Calculated properties

Hf₄TiN₅ (space group No. 139) | PBEsol | lattice constant a: 3.151 Å | lattice constant c: 22.28 Å
TiO2 (space group P3121) | PBEsol | lattice constant a: 5.711 Å | lattice constant c: 6.276 Å
SnHfO₄ (space group No. 65), Sb_Hf center, substitution level 1/4 | r2SCAN | lattice constant a: 6.784 Å | lattice constant b: 6.820 Å | lattice constant c: 3.220 Å | mean distance from the doped site to its 6 nearest neighbours: 2.101 Å | change in volume per atom: 0.945 %
SnC (space group No. 156), N_C center (site 1 of 3), 16.7% N substitution | PBEsol | lattice constant a: 3.543 Å | lattice constant c: 9.055 Å | mean distance from the doped site to its nearest neighbour: 1.511 Å | change in volume per atom: 0.713 %
low quartz (SiO₂), Ga_Si center, substitution level 1/9 | r2SCAN | lattice constant a: 4.972 Å | lattice constant c: 5.444 Å | mean distance from the doped site to its 4 nearest neighbours: 1.808 Å | change in volume per atom: 3.434 %
Ba₂BiTaO₆ (space group No. 148), Sn_Bi center, substitution level 1/4 | PBE | lattice constant a: 6.120 Å | lattice constant c: 14.84 Å | mean distance from the doped site to its 6 nearest neighbours: 2.294 Å | change in volume per atom: -1.258 %
HfZrTi2O8 (space group Imm2), Ta substituting for Ti (site 1 of 2), 1 in 6 | PBE | lattice constant a: 6.745 Å | lattice constant b: 6.785 Å | lattice constant c: 6.258 Å | mean distance from the doped site to its 6 nearest neighbours: 2.007 Å | change in volume per atom: 1.255 %
GaAlAs2 (space group P3m1) | PBE | lattice constant a: 4.057 Å | lattice constant c: 13.34 Å | density: 4.305 g/cm³ | mean distance to the nearest neighbour: 2.487 Å | shortest distance between two atoms: 2.482 Å
Sc2In2Al3N7 (space group R3m) | r2SCAN | lattice constant a: 3.084 Å | lattice constant c: 53.17 Å
Li₃Ag (space group No. 225) | r2SCAN (remark: doubtful) | lattice constant a: 6.409 Å [measured: a = 6.515 Å (X-ray powder diffraction)]
MgZn₅O₆ (space group No. 8) | PBEsol | lattice constant a: 11.81 Å | lattice constant b: 3.246 Å | lattice constant c: 7.642 Å
In₂Al₂Se₃Te₃ (space group No. 6) | PBE+D3(BJ) | lattice constant a: 7.020 Å | lattice constant b: 3.926 Å | lattice constant c: 9.796 Å | density: 5.566 g/cm³ | mean distance to the nearest neighbour: 2.602 Å | β of the conventional cell: 93.41 °
W₃Mo₅N₈ (space group No. 187), P_N center (site 4 of 4), 12.5% P substitution | r2SCAN | lattice constant a: 2.877 Å | lattice constant c: 23.59 Å | mean distance from the doped site to its 6 nearest neighbours: 2.441 Å | change in volume per atom: 4.773 %
HfTiCl8 (space group P2) | PBE+D3(BJ) | lattice constant a: 6.062 Å | lattice constant b: 7.342 Å | lattice constant c: 6.234 Å
B1 TaC | PBE | lattice constant a: 4.479 Å | density: 14.26 g/cm³ | mean distance to the nearest neighbour: 2.239 Å | shortest distance between two atoms: 2.239 Å [measured: a = 4.455 Å (face-centred cubic), density 14.3 g/cm³ (298 K)]
calcite-type AlBO3 (space group R-3c), P substituting for O, 16.7% P | r2SCAN | lattice constant a: 4.793 Å | lattice constant c: 14.33 Å | mean distance from the doped site to its nearest neighbour: 1.821 Å | change in volume per atom: 18.85 %
Mg₂Y Laves phase | PBEsol | lattice constant a: 6.005 Å | lattice constant c: 9.736 Å [measured: a = 6.02, c = 9.74 Å (diffraction)]
Mg₃Zn₃S₂Se₄ (space group No. 115), Fe_Zn center (next to 2 S and 2 Se), 16.7% Fe substitution | PBEsol | lattice constant a: 4.018 Å | lattice constant c: 17.08 Å | mean distance from the doped site to its 4 nearest neighbours: 2.366 Å | change in volume per atom: -0.300 %
ThPd₄Al₈ (space group No. 12) | r2SCAN | lattice constant a: 10.40 Å | lattice constant b: 8.886 Å | lattice constant c: 5.400 Å
CSi₃ (space group No. 160), Sb_C center, substitution level 1/7 | PBEsol | lattice constant a: 3.502 Å | lattice constant c: 17.65 Å | mean distance from the doped site to its 4 nearest neighbours: 2.579 Å | change in volume per atom: 10.28 %
frohbergite (FeTe₂), Co_Fe center, 25% Co substitution | PBE (remark: doubtful) | lattice constant a: 5.288 Å | lattice constant b: 6.259 Å | lattice constant c: 3.901 Å | mean distance from the doped site to its 6 nearest neighbours: 2.585 Å | change in volume per atom: 0.926 %
CoFe (space group No. 65) | PBE | lattice constant a: 2.832 Å | lattice constant b: 4.042 Å | lattice constant c: 4.002 Å | density: 8.321 g/cm³ | mean distance to the nearest neighbour: 2.451 Å | shortest distance between two atoms: 2.451 Å [measured: CoFe (phase not stated): density 8.3 g/cm³ (Permendur, nominal 50% Co)]
Nb₂Mo₂S₅Se₃ (space group No. 156) | PBE+D3(BJ) | lattice constant a: 3.263 Å | lattice constant c: 24.51 Å
lonsdaleite Ge | r2SCAN | lattice constant a: 3.996 Å | lattice constant c: 6.601 Å | density: 5.286 g/cm³ | mean distance to the nearest neighbour: 2.452 Å | mean distance from Ge to its 4 nearest neighbours: 2.456 Å [measured: Ge (Fd-3m): density 5.4 g/cm³ (printed as specific gravity); Ge (P63/mmc): a = 3.986, c = 6.577 Å (nanostructure, synchrotron X-ray diffraction)]